Simulation summary

PBE+D3(BJ) gives a two-dimensional (2D) nanosheet of hafnium nitride iodide (space group R-3m, No. 166) (number of layers: 3) an ionization potential of 4.95 eV. r²SCAN gives a (11-20)-oriented surface of ordered Mg0.5Hg0.5Se0.5Te0.5 (space group R3m, No. 160) (4.4 Å slab) an ionization potential of 5.87 eV. LDA predicts that a (0 1 0)-oriented surface of ordered Cd0.5Zn0.5Se (space group Cm, No. 8) (6.2 Å slab) has an ionization potential of 5.96 eV. GGA-PBE gives the (11-20) surface of PbGeSi4 (space group P3m1) (8.1 Å film) an ionization potential of 4.78 eV. HSE06@PBE gives a two-dimensional (2D) nanosheet of lead tin iodide (PbSnI4) (space group P2/m, No. 10) (1 layer thick) an ionization potential of 6.33 eV. GGA-PBEsol predicts that the (11-20) surface of ZnSiN2 (space group R3m) (9.2 Å film) has an ionization potential of 5.45 eV. HSE06@PBE gives a (10-10) film of MgO (about 14 Å thick) an ionization potential of 6.78 eV. WC predicts that the (010) surface of MgCdZn2Te4 (space group Cm) (4.5 Å film) has an ionization potential of 5.56 eV. LDA predicts that the (11-20) surface of PbSnSeTe (space group R3m) (8.8 Å film) has an ionization potential of 4.83 eV. HSE06@PBE predicts that a sheet of Sn2S3Se (space group Pm) (2 layers) (remark: doubtful) has an ionization potential of 6.93 eV. HSE gives the (001) surface of cubic TiS2 (space group Fd-3m) (9.8 Å film) an ionization potential of 6.44 eV. GGA-PBEsol gives a (0 0 1)-oriented surface of KSbS2 (space group C2/c, No. 15) (8.9 Å slab) an ionization potential of 4.54 eV. r²SCAN gives a (1 1 0)-oriented surface of strontium calcium osmium hydride (SrCaOsH6) (space group F-43m, No. 216) (5.2 Å slab) an ionization potential of 3.93 eV. GGA-PBE gives a (1 1 0)-oriented surface of TlCsClBr (space group P4mm, No. 99) (13.7 Å slab) an ionization potential of 5.16 eV. r²SCAN gives a (11-20)-oriented surface of ordered InP0.4As0.2Sb0.4 (space group R3m, No. 160) (8.7 Å slab) an ionization potential of 5.07 eV. PBE0@PBE predicts that a (11-20)-oriented surface of wurtzite aluminum phosphide (3.9 Å slab) has an ionization potential of 6.86 eV. PBE+D3(BJ) gives a (11-20)-oriented surface of ordered In0.6Al0.4As0.2Sb0.8 (space group R3m, No. 160) (4.4 Å slab) an ionization potential of 4.96 eV. GGA-PBE gives a two-dimensional (2D) nanosheet of ordered Hf0.5Zr0.5S2 an ionization potential of 6.34 eV. optB88-vdW predicts that a film with its surfaces parallel to the (11-20) planes of calcium aluminum silicide (CaAl2Si2) (roughly 8 Å in thickness, outermost Ca sites occupied by Sr) has an ionization potential of 3.70 eV. PBE0@PBE predicts that a (0 1 0)-oriented surface of ordered AlP0.75As0.25 (space group Cm, No. 8) (9.8 Å slab) has an ionization potential of 6.41 eV. PBE0@PBE gives a (0 0 1)-oriented surface of ordered Mg0.5Zn0.5O (space group I41/amd, No. 141) (10.6 Å slab) an ionization potential of 6.27 eV. PBE+D4 gives a (1 0 0)-oriented surface of HInO2 (space group Pmn21, No. 31) (10.0 Å slab) an ionization potential of 6.48 eV. GGA-PBEsol predicts that a (1 0 0)-oriented surface of ordered Ga0.4Al0.6P0.4As0.6 (space group Imm2, No. 44) (8.0 Å slab) has an ionization potential of 5.44 eV. revPBE gives a (1 1 0)-oriented surface of zincblende gallium phosphide (space group F-43m, No. 216) (3.9 Å slab) an ionization potential of 5.57 eV. When the (110) surface of GaP (F-43m) is measured, the ionisation energy is 6.01 eV ((110) face). HSE06@PBE predicts that a sheet of 3R-MoS2 (space group R3m) (1 layer) (remark: doubtful: the step to a band edge, which was taken from another method's bands, may not hold here) has an ionization potential of 6.11 eV. Experimentally, MoS2 (2H monolayer, P63/mmc) has an ionisation energy of 6.02 eV (monolayer, UPS). LDA predicts that the (110) surface of TiSnS4 (space group Imma) (10.2 Å film) has an ionization potential of 6.15 eV. GGA-PBE predicts that S substituting for Cl in a sheet of scandium chloride (1-in-24 replacement) has an ionization potential of 7.53 eV. PBE+D3(BJ) predicts that a two-dimensional (2D) nanosheet of tungsten disulfide (space group P63/mmc, No. 194) (1 layer thick) has an ionization potential of 5.69 eV. As measured, WS2 (R3m) has an ionisation energy of 5.74 eV (film, 1 layer). PBE0 predicts that the (100) surface of MgCdHg3S5 (space group Imm2) (8.3 Å film) has an ionization potential of 6.72 eV. r²SCAN predicts that a two-dimensional (2D) nanosheet of chromium(III) oxychloride has an ionization potential of 6.47 eV. HSE06@PBE gives a (10-10)-oriented surface of rubidium hexafluorostannate (space group P-3m1, No. 164) (10.7 Å slab) an ionization potential of 9.30 eV. HSE06@PBE predicts that a (11-20)-oriented surface of lanthanum yttrium oxide (space group P3m1, No. 156) (3.8 Å slab) has an ionization potential of 5.53 eV.